Computed values

crystal; symmetry; system; experiment; theory; remark; result
InGa5N6; Pm; neutral missing gallium atom (VGa) (site 2 of 5), 24-atom supercell; -; GGA-PBE; -; "net μ_spin per cell 3 Bohr magnetons; largest local spin magnetic moment μ_spin 0.484 Bohr magnetons"
MoPO5; P4/n; neutral missing oxygen atom (VO) (1-fold site), relative to the pure elements, supercell of 28 atoms; -; GGA-PBEsol; -; defect formation energy 4.39 eV
anatase-type SnO2(001); I41/amd; 5.2 Å thick layer; SnO2 (P42/mnm): electron affinity 4.8 eV; HSE; doubtful: the step to a band edge, which was taken from another method's bands, may not hold here; E_vac − E_CBM 6.72 eV
Al2TaNbO8; Cm; germanium on the aluminum site (GeAl) (site 1 of 2), sublattice concentration 1/6; -; GGA-PBEsol; -; substitution energy 5.36 eV
Li4Zn3CdP4; P-43m; -; -; GGA-PBE; -; calculated bandgap 1.23 eV
Ca2PtZn; Amm2; (010) surface, 4.2 Å film; -; PET-OMat-S (machine-learned potential); -; surface energy σ 0.58 J/m2
α-Ge; -; substitutional indium impurity (InGe), sublattice concentration 1/32; -; GFN1-xTB (tight binding); -; electronic DOS in a window of about ±0.4 eV centered on the Fermi energy 0.118 states/eV per atom
Ca2TiRuO6; P4/mmm; -; -; MACE-MPA-0 (machine-learned potential); -; elastic tensor component C44 55.86 GPa
CoMnP2; Pmn21; -; -; GGA-PBEsol; -; heat of formation -0.77 eV atom⁻¹
LiFeP; P4/nmm; antimony on the phosphorus site (SbP), doped with 12.5% antimony; -; GGA-PBEsol; -; electronic DOS in a window of about ±0.4 eV centered on the Fermi energy 0.530 states/eV per atom
MnFeB2; -; (100) slab, about 7 Å thick, orientation given in the ordered crystal's axes, with ruthenium in place of the outermost iron; -; GGA-PBE; -; magnetic moment per atom 0.78 μB per atom
ScBN2(001); C2/m; 9.9 Å thick layer; -; GGA-PBE; -; workfunction 4.31 eV
Bi2Sb2Se3Te3; -; neutral missing selenium atom (VSe) (next to 3 Bi and 3 Sb) in a sheet, 20-atom supercell; -; GGA-PBE; -; E_vac − E_CBM 4.61 eV
CdZn4S5(11-20); R3m; 5.8 Å thick layer; -; GGA-PBE; -; IP 5.96 eV
Fe3Pt; -; (111) film, about 9 Å thick; -; GGA-PBEsol; -; workfunction 4.95 eV
In2GaAs2Sb(010); Imm2; 19.6 Å thick layer; -; GGA-PBEsol; -; calculated min. direct gap 0.201 eV
Sc3AlN4(100); I4/mmm; 4.4 Å thick layer; -; GGA-PBEsol; -; E_vac − E_CBM 2.70 eV
TiGe2O6; C222; -; -; GGA-PBE; doubtful; harmonic mean of the directional hole effective masses 3.554 mₑ
Ti2InC MAX phase(11-20); -; 7.8 Å thick layer; -; GGA-PBE; -; workfunction 3.33 eV
Ba2AlSb; -; (010) slab, about 10 Å thick, orientation given in the ordered crystal's axes, with phosphorus in place of the outermost antimony; -; GGA-PBEsol; -; electronic DOS in a window of about ±0.2 eV centered on the Fermi energy 0.863 states/eV per atom
Ge4S2SeTe; Cm; two-dimensional (2D) nanosheet, number of layers: 1; -; SCAN; doubtful; E_vac − E_CBM 3.65 eV
RuFe2Ni(110); P4/mmm; 4.2 Å thick layer; -; r²SCAN; -; magnetic moment per atom 2.11 μB per atom
Co5Os; R32; -; -; optB88-vdW; -; magnetic moment per atom 0.74 μB per atom
VTaC2(110); P4/mmm; 4.4 Å thick layer; -; r²SCAN; -; electronic DOS in a window of about ±0.2 eV centered on the Fermi energy 0.463 states/eV per atom
BaAg2SnS4; I222; -; volume 24.78 Å³/atom (diffraction); MACE-MPA-0 (machine-learned potential); -; average volume per atom 26.0 Å^3/atom
TiW3Al2C2; P3m1; -; -; GGA-PBE; -; electronic DOS in a window of about ±0.4 eV centered on the Fermi energy 0.446 states/eV per atom
InGaSSe; R3m; -; -; PBE+D3(BJ); -; average volume per atom 25.2 Å^3/atom
Ru2PtNi(010); Cm; 4.0 Å thick layer; -; GGA-PBEsol; -; electronic DOS in a window of about ±0.2 eV centered on the Fermi energy 1.744 states/eV per atom
HfSiO4(010); Cmmm; 6.6 Å thick layer; -; SevenNet-0 (machine-learned potential); -; surface energy σ 0.93 J/m2
MgCdSSe(11-20); P3m1; 6.3 Å thick layer; -; HSE06@PBE; -; IP 6.78 eV
NbWS4; P-6m2; Sb substituting for Nb, 1 in 4; -; PBE+D3(BJ); -; electronic DOS in a window of about ±0.4 eV centered on the Fermi energy 0.246 states/eV per atom
HfTaSn2S8; P2/m; -; -; PBE+D3(BJ); -; average volume per atom 21.8 Å^3/atom